DFT results

Ba2Pt2InPbGe4 (P4mm); BEEF-vdW; calculated band gap 0.00 eV
Al8N2P4SbAs (Amm2); DFT-PBEsol; calculated band gap 0.00 eV
TiSi2-type RuAl2(010) surface, film thickness 10.0 Å; DFT-PBEsol; calculated band gap 0.00 eV; vs lab value: bulk RuAl2 (Fddd): band gap 0.3 eV (polycrystal, 95% dense, Arrhenius fit of resistivity above 500 K)
Nb2Au12ZnNi (I4/mmm); MS-B86bl; calculated band gap 0.00 eV
Fe7Ir(100) surface (I4/mmm), film thickness 4.0 Å; DFT-PBEsol; calculated band gap 0.00 eV
WB (tungsten monoboride), (100) thin film, ca. 10 Å thick; DFT-HSE06; calculated band gap 0.00 eV
La2Pd4P3(100) surface (I-4m2), film thickness 6.2 Å; DFT-HSE06; calculated band gap 0.00 eV
Pt2NiIn4 (R-3m); DFT-PBEsol; calculated band gap 0.00 eV
Fe4Ir4Mn4AlGa3 (P-43m); DFT-HSE06; calculated band gap 0.00 eV
LaRhP (I4_1md); DFT-HSE06; calculated band gap 0.00 eV; vs lab value: band gap 0 eV (a metal, no gap)
GdPdIn(10-10) surface (P-62m), film thickness 13.1 Å; DFT-r2SCAN; calculated band gap 0.00 eV
CuInSbS4 (Imma); r2SCAN+D3(BJ); calculated band gap 0.00 eV
HfSeTe (C2/m); HSE06+D3(BJ); calculated band gap 0.35 eV
Hg3STe2 (Cmc21), (100) surface, 13.4 Å film; DFT-HSE06; calculated band gap 1.14 eV
Al5P2As3(100) surface (C2), film thickness 8.8 Å; HISS+SOC; calculated band gap 0.89 eV
MoCrAsP3 (Cm); DFT-HSE06; calculated band gap 0.00 eV
VAsTe (Immm); DFT-PBEsol; calculated band gap 0.00 eV
Ba2TlPCl2 (P-6m2); DFT-r2SCAN; calculated band gap 0.79 eV
Nb8Pt, (110) thin film, ca. 14 Å thick; vdW-DF-cx; calculated band gap 0.00 eV
Hf2NiCu3Al2(11-20) surface (P3m1), film thickness 6.2 Å; DFT-PBEsol; calculated band gap 0.00 eV
Mo3Co3Al2(10-10) surface (R32), film thickness 10.0 Å; DFT-HSE06; calculated band gap 0.00 eV
Mo2CSi(11-20) surface (P-6m2), film thickness 5.9 Å; DFT-HSE06; calculated band gap 0.00 eV
ZrW2MoSe7S (Pm); r2SCAN+D3(BJ); calculated band gap 0.00 eV
BaIrGeO6(11-20) surface (P312), film thickness 10.2 Å; DFT-HSE06 (remark: not the ground state); calculated band gap 1.33 eV
PbBiO2Cl (Cmcm), (110) surface, 5.1 Å film; DFT-HSE06; calculated band gap 3.92 eV; vs lab value: PbBiO2Cl (Cmcm): optical gap 2.45 eV (at an unstated temperature, by diffuse reflectance, on a powder)
MgLaSn (P4/nmm); r2SCAN+SOC; calculated band gap 0.00 eV
BaAlSnH (P3m1); TASK; calculated band gap 1.33 eV
Cs3Rb2I5 (C2/m); DFT-HSE06; calculated band gap 4.81 eV
MgSnP (R-3m), (10-11) surface, 7.6 Å film; DFT-HSE06; calculated band gap 0.00 eV
Y3PtPd2Sn3 (P-62m); HSEsol; calculated band gap 0.00 eV
Cu2SnS3 (dicopper tin trisulfide) (Cmc2_1), (100)-oriented surface, film thickness 17.0 Å; AM05; calculated band gap 0.27 eV
WMo2Co2 (I4mm), (110) surface, 4.4 Å film; DFT-HSE06; calculated band gap 0.00 eV